First-principles data

* lithium iodide [P6₃mc, No. 186]: SCAN calculated minimum direct band gap 5.033 eV [experimental value: LiI (P63mc): optical gap = 6.12 eV (film, exciton spectrum)]
* Cu3Au-type PtCu₃: DFT (PBE) D(E) averaged from about 0.2 eV below to about 0.2 eV above EF 0.426 states/eV per atom